Simulation summary

We ran BEEF-vdW on MgZrZn (space group P4/nmm) ((001)-plane biaxial strain: +3.6%) (remark: without LO-TO splitting) and found that its maximum zone-center phonon frequency (no LO-TO splitting) is 252 1/cm.
We ran DFT (r2SCAN) on Ba$_{2}$PbSiSe$_{6}$ (space group C2) and found that its hole effective mass (harmonic mean over directions) is 1.040 mₑ.
We ran r2SCAN+rVV10 on SnBi$_{4}$S$_{7}$ (space group P$\bar{3}$m1) and found that its V/N is 25.8 Å³/atom.
When MgMoN2 (P63/mmc) is measured, the volume is 9.68 Å³/atom (298 K, diffraction). When rocksaline MgMoN$_{2}$ is calculated with AM05, the V/N is 9.7 Å³/atom.
We ran HISS+SOC on YHfZr$_{2}$ (space group P4/mmm) and found that its N(E) within ~0.2 eV of E$_{F}$ is 1.417 states/eV per atom and its Fermi-surface average of v$_{F}$ is 2.726 10⁵ m/s.
When CuAu2In (space group P4/mmm) is calculated with vdW-DF-C09, the V/N is 16.9 Å³/atom.
We ran DFT (PBEsol) on Be$_{2}$Cd$_{3}$SSe$_{4}$ (space group Imm2) and found that its hole effective mass (harmonic mean over directions) is 0.706 mₑ, its shear modulus (VRH average) is 24.96 GPa, its Hill-averaged Young's modulus is 65.81 GPa, its ν (Hill average) is 0.318 and its longitudinal wave speed c$_{L}$ in a polycrystal is 4.236 km/s.
When FeCo2In2Ga2 (space group Fmmm) is calculated with DFT (r2SCAN) (remark: doubtful), the net magnetization is 0.03 μ_B/atom.